In1 Nb6 Sn1 (Pm-3, No. 200); GGA-PBE; a-axis lattice constant 5.326 Å; theoretical density 8.692 g/cm^3; mean nearest-neighbour distance 2.712 Å
Cr2 Hf2 N5 Nb1 (R3m, No. 160), (0001) biaxial strain, ε = -2%; LDA; a-axis lattice constant 3.005 Å; cell parameter along the c axis 36.70 Å; theoretical density 10.83 g/cm^3; mean nearest-neighbour distance 2.099 Å; min. Hf–1NN distance 2.169 Å; longest Hf bond length in the first coordination shell 2.205 Å
Cd2 Se3 Zn1 (I-4m2, No. 119), (001) biaxial strain, ε = -3%; GGA-PBE; a-axis lattice constant 4.131 Å; cell parameter along the c axis 18.96 Å; theoretical density 5.410 g/cm^3; mean nearest-neighbour distance 2.574 Å; min. Cd–1NN distance 2.655 Å; longest Cd bond length in the first coordination shell 2.661 Å
Se4 Ta1 W1 (P-6m2, No. 187); PBE+D3(BJ); a-axis lattice constant 3.353 Å; cell parameter along the c axis 12.69 Å; theoretical density 9.145 g/cm^3; mean nearest-neighbour distance 2.565 Å; min. Se–1NN distance 2.549 Å; longest Se bond length in the first coordination shell 2.581 Å [lab value: W0.50Ta0.50Se2 (alloy, CdCl2 type, R-3m): density = 8.999 g/cm³ (powder, X-ray density)]
Cu1 O1 (P42/mmc, No. 131), (001) biaxial strain, ε = +1.5%; GGA-PBE; a-axis lattice constant 2.988 Å; cell parameter along the c axis 5.110 Å; theoretical density 5.790 g/cm^3; mean nearest-neighbour distance 1.966 Å; min. O–1NN distance 1.966 Å; longest O bond length in the first coordination shell 1.966 Å [lab value: unstrained Cu1 O1 (C2/c): density = 6.45 g/cm³ (298 K)]
B1 MgO, ε_[111] = -3%, uniaxial; GGA-PBE; a-axis lattice constant 4.226 Å; theoretical density 3.551 g/cm^3; mean nearest-neighbour distance 2.113 Å; min. Mg–1NN distance 2.113 Å; longest Mg bond length in the first coordination shell 2.113 Å; average strain perpendicular to the loading direction 0.501 % [lab value: unstrained MgO (face-centred cubic, Fm-3m): a = 4.213 Å; unstrained MgO (periclase, Fm-3m): density = 3.58 g/cm³ (298 K)]
ordered BaHf0.5Zr0.5Te3 (P-3m1, No. 164); GGA-PBE; a-axis lattice constant 7.807 Å; cell parameter along the c axis 6.638 Å; theoretical density 6.208 g/cm^3; mean nearest-neighbour distance 3.092 Å; min. Ba–1NN distance 3.895 Å; longest Ba bond length in the first coordination shell 3.993 Å
Cu2 Ga1 Sr1 (R-3m, No. 166), ε_[0001] = +1%, uniaxial; r²SCAN; a-axis lattice constant 4.244 Å; cell parameter along the c axis 16.11 Å; theoretical density 5.639 g/cm^3; mean nearest-neighbour distance 2.613 Å; min. Cu–1NN distance 2.474 Å; longest Cu bond length in the first coordination shell 2.545 Å [lab value: unstrained Cu2 Ga1 Sr1 (R-3m): a = 4.271, c = 15.925 Å (diffraction)]
ordered WS1.75Se0.25 (Pm, No. 6), ε_[010] = -0.5%, uniaxial; PBE+D3(BJ); a-axis lattice constant 5.490 Å; b-axis length 3.152 Å; cell parameter along the c axis 12.24 Å; theoretical density 8.146 g/cm^3; mean nearest-neighbour distance 2.416 Å; min. Se–1NN distance 2.524 Å
Ge2 Sb2 Se1 Te4 (Cm, No. 8); r²SCAN; a-axis lattice constant 13.66 Å; b-axis length 5.982 Å; cell parameter along the c axis 9.681 Å; theoretical density 5.787 g/cm^3; mean nearest-neighbour distance 2.758 Å; conventional unit cell angle β 134.8 degrees
Ba1 I1 P1 Pb1 (Pmm2, No. 25); GGA-PBE; a-axis lattice constant 4.392 Å; b-axis length 5.250 Å; cell parameter along the c axis 8.490 Å; theoretical density 4.262 g/cm^3; mean nearest-neighbour distance 2.994 Å; min. P–1NN distance 2.752 Å
Ge3SiO8 (C2/m); GGA-PBEsol; a-axis lattice constant 8.716 Å; b-axis length 5.676 Å; cell parameter along the c axis 4.373 Å; theoretical density 5.740 g/cm^3; mean nearest-neighbour distance 1.827 Å; conventional unit cell angle β 90.20 degrees
SrAu2ZrSe4 (Imm2); GGA-PBE; a-axis lattice constant 5.214 Å; b-axis length 5.620 Å; cell parameter along the c axis 15.32 Å; theoretical density 6.574 g/cm^3; mean nearest-neighbour distance 2.653 Å
Hf2 Se6 Zr1 (P-3m1, No. 164), (0001) biaxial strain, ε = -2%; PBE+D3(BJ); a-axis lattice constant 3.650 Å; cell parameter along the c axis 18.32 Å; theoretical density 7.244 g/cm^3; mean nearest-neighbour distance 2.660 Å; min. Se–1NN distance 2.657 Å; longest Se bond length in the first coordination shell 2.668 Å
Ga1 Te1, freestanding sheet; GGA-PBEsol; a-axis lattice constant 4.052 Å; mean nearest-neighbour distance 2.551 Å; distance between the outermost atomic planes 4.988 Å; min. Ga–1NN distance 2.437 Å; longest Ga bond length in the first coordination shell 2.664 Å
ordered GeS0.125Se0.875 (Pm, No. 6), ε_[010] = -1.2%, uniaxial; rev-vdW-DF2; a-axis lattice constant 8.840 Å; b-axis length 3.825 Å; cell parameter along the c axis 10.99 Å; theoretical density 5.208 g/cm^3; mean nearest-neighbour distance 2.565 Å; min. Se–1NN distance 2.582 Å
Ga2 O5 Si1 (Pnnm, No. 58); GGA-PBE; a-axis lattice constant 8.104 Å; b-axis length 8.237 Å; cell parameter along the c axis 5.822 Å; theoretical density 4.231 g/cm^3; mean nearest-neighbour distance 1.747 Å; min. O–1NN distance 1.647 Å
Ga3P2Sb (P3m1); r²SCAN; a-axis lattice constant 4.013 Å; cell parameter along the c axis 9.871 Å; theoretical density 4.740 g/cm^3; mean nearest-neighbour distance 2.401 Å; min. Ga–1NN distance 2.348 Å; longest Ga bond length in the first coordination shell 2.643 Å
Na5Cr2Ni4O12 (P-1); PBE+U; a-axis lattice constant 5.987 Å; b-axis length 7.035 Å; cell parameter along the c axis 7.049 Å
Br6 Cs2 Pb1 Sn1 (P4/mmm, No. 123), (110) biaxial strain, ε = -2.4%; GGA-PBE; a-axis lattice constant 5.958 Å; cell parameter along the c axis 11.63 Å; theoretical density 4.312 g/cm^3; mean nearest-neighbour distance 3.171 Å; min. Cs–1NN distance 4.114 Å; longest Cs bond length in the first coordination shell 4.310 Å
ordered Ba0.5Sr0.5ZrO3 (Fm-3m, No. 225); GGA-PBEsol; a-axis lattice constant 8.317 Å; theoretical density 5.812 g/cm^3; mean nearest-neighbour distance 2.251 Å
Al4 Cu1 Pt1 (I422, No. 97); GGA-PBE; a-axis lattice constant 6.123 Å; cell parameter along the c axis 5.012 Å; theoretical density 6.479 g/cm^3; mean nearest-neighbour distance 2.589 Å
C1 Si1 (P3m1, No. 156), ε_[0001] = +3%, uniaxial; GGA-PBEsol; a-axis lattice constant 3.073 Å; cell parameter along the c axis 12.98 Å; theoretical density 3.137 g/cm^3; mean nearest-neighbour distance 1.893 Å; min. C–1NN distance 1.893 Å; longest C bond length in the first coordination shell 1.938 Å [lab value: unstrained C1 Si1 (4H, P63mc): density = 3.2 g/cm³]
Ba2 Mn1 Sb4 V1 (I-4m2, No. 119), (001) biaxial strain, ε = +1.5%; GGA-PBEsol (remark: not the ground state); a-axis lattice constant 4.411 Å; cell parameter along the c axis 23.78 Å; theoretical density 6.228 g/cm^3; mean nearest-neighbour distance 2.983 Å; min. Ba–1NN distance 3.498 Å; longest Ba bond length in the first coordination shell 3.574 Å
ordered Cd0.5Zn0.5S (R3m, No. 160); GGA-PBEsol; a-axis lattice constant 3.939 Å; cell parameter along the c axis 19.55 Å; theoretical density 4.589 g/cm^3; mean nearest-neighbour distance 2.370 Å; smallest separation between any cadmium atom and another atom 2.484 Å
Fe6 Ni1 Pt1 (P4/mmm, No. 123); GGA-PBEsol; a-axis lattice constant 3.915 Å; theoretical density 10.35 g/cm^3; mean nearest-neighbour distance 2.468 Å
C1 Ge3 (P63mc, No. 186); GGA-PBE; a-axis lattice constant 3.657 Å; cell parameter along the c axis 12.32 Å; theoretical density 5.353 g/cm^3; mean nearest-neighbour distance 2.145 Å; min. C–1NN distance 2.012 Å; longest C bond length in the first coordination shell 2.190 Å
ZrN (P63/mmc), +1% uniaxial strain along [0001]; GGA-PBEsol; a-axis lattice constant 3.162 Å; cell parameter along the c axis 5.705 Å; theoretical density 7.073 g/cm^3; mean nearest-neighbour distance 2.317 Å; min. N–1NN distance 2.317 Å; longest N bond length in the first coordination shell 2.317 Å [lab value: unstrained ZrN (NaCl type, Fm-3m): density = 7.349 g/cm³ (X-ray density)]
Ge1 Mg1 N4 Si1 Sn1 (Cm, No. 8), (001) biaxial strain, ε = +2%; r²SCAN; a-axis lattice constant 8.956 Å; b-axis length 5.600 Å; cell parameter along the c axis 5.015 Å; theoretical density 4.779 g/cm^3; mean nearest-neighbour distance 1.854 Å; min. Mg–1NN distance 2.083 Å
Al1 Ga1 In1 O6 Sc1 (R3, No. 146), ε_[0001] = +1.5%, uniaxial; GGA-PBE; a-axis lattice constant 5.203 Å; cell parameter along the c axis 14.13 Å; theoretical density 5.301 g/cm^3; mean nearest-neighbour distance 1.989 Å; min. In–1NN distance 2.109 Å; longest In bond length in the first coordination shell 2.310 Å
Co1 Mn1 S1 (F-43m, No. 216), at p = 1.5 GPa; GGA-PBEsol; a-axis lattice constant 5.329 Å; theoretical density 6.406 g/cm^3; mean nearest-neighbour distance 2.307 Å; min. Mn–1NN distance 2.307 Å; longest Mn bond length in the first coordination shell 2.307 Å; volume change -0.944 %
tetragonal PbVO3, opposite spins on successive (001) layers; GGA-PBEsol; a-axis lattice constant 3.759 Å; cell parameter along the c axis 4.699 Å; theoretical density 7.655 g/cm^3; mean nearest-neighbour distance 1.931 Å [lab value: PbVO3 (tetragonal perovskite, P4mm): a = 3.804, c = 4.677 Å (neutron powder diffraction)]